First-principles data

formula  symmetry  theory  volume [Å³/atom]  experimental value
MoRuRhCo  Pmm2  PET-OMat-S (machine-learned potential)  13  -
Zr$_4$NiPtGe$_2$Si$_2$  Cm  PET-OMat-S (machine-learned potential)  17  -
barium titanium oxide  C2/m  SevenNet-0 (machine-learned potential)  17  BaTiO3 (R3m): volume = 12.84 Å³/atom (diffraction)
CrPd$_8$  I4/mmm  MACE-MPA-0 (machine-learned potential)  15  -
ScRu$_2$P$_2$  I4/mmm  r2SCAN+SOC  15  -
Ga$_2$Al$_2$P$_3$As  P3m1  r2SCAN+D4  21  -
Y$_3$Fe$_2$B$_2$N$_3$  I4/mmm  PET-OMat-S (machine-learned potential)  12  -
ScTaNi4Ga2  Amm2  r2SCAN  14  -